Calculated properties

| compound | theory | volume [Å³/atom] | expt. |
|---|---|---|---|
| hcp aluminium | DFT (PBEsol) | 16 | Al (Fm-3m): volume = 16.60 Å³/atom (diffraction) |